According to GGA-PBEsol, Sn3GeO8 [C222] (remark: doubtful) has a hole mass (harmonic mean over directions) of 3.028 m_e.
At the rVV10 level, C6H18N8O6Te2 [P-1] shows an electron effective mass of 2.46 m_e.
At the r²SCAN level, Li8Ge [No. 139] shows a volume of 18.1 Å³/atom.
Experiment gives unstrained Fe3Pt (Pm-3m) a volume of 12.97 Å³/atom (diffraction). According to EAM (force field), L12 Fe3Pt [Pm-3m] (+1% biaxial strain in the (111) plane) has a volume of 12.1 Å³/atom.
Experiment gives BaSe (NaCl structure, Fm-3m) a smallest direct gap of 3.66 eV (2 K, at X). According to TPSSh, BaSe [No. 194] has a calculated smallest direct gap of 3.271 eV.
At the MACE-MPA-0 (machine-learned potential) level, IrTl2SbO8 [No. 65] shows a lowest optical phonon at the zone centre (negative if imaginary) of 47.28 cm⁻¹.
At the MACE-MPA-0 (machine-learned potential) level, Sc2PdAuGa4 [Amm2] shows a lowest optical phonon at the zone centre (negative if imaginary) of 67.85 cm⁻¹.
According to SCAN, A15 Cr3Ru [Pm-3n] has a formation energy of 0.06 eV/atom.
At the MACE-MPA-0 (machine-learned potential) level, Ti3TaCo4Si4 [Pmm2] shows a shear modulus (Hill average) of 62.36 GPa, a Young's modulus (Hill average) of 168.1 GPa, a Poisson's ratio (Hill average) of 0.348, a longitudinal speed of sound in a polycrystal of 6.087 km/s, a transverse speed of sound in a polycrystal of 2.942 km/s and an elastic Debye temperature of 419.6 K.
At the GGA-PBEsol level, InBi2Te4 [Pbam] shows a volume of 32.1 Å³/atom.
According to r2SCAN+rVV10, Si6H22N2O6P2 [No. 14] has a calculated band gap of 4.42 eV.
According to GGA-PBEsol, Y3In2N5 [No. 71] (remark: without LO-TO splitting) has a highest zone-center phonon of 570 cm-1.
At the r2SCAN+SOC level, CaPdGa [P21/c] shows a density of states within about 0.4 eV of the Fermi level of 0.383 states/eV per atom.
At the PET-OMat-S (machine-learned potential) level, FeCoPtNi [No. 10] (remark: without LO-TO splitting) shows a highest zone-center phonon of 265 cm-1.
According to HSE06, CS2 [No. 136] (at a pressure of 2 GPa) has an electron effective mass of 0.80 m_e.
At the r²SCAN level, CaTiPb2O6 [No. 99] shows a formation energy of -2.21 eV/atom.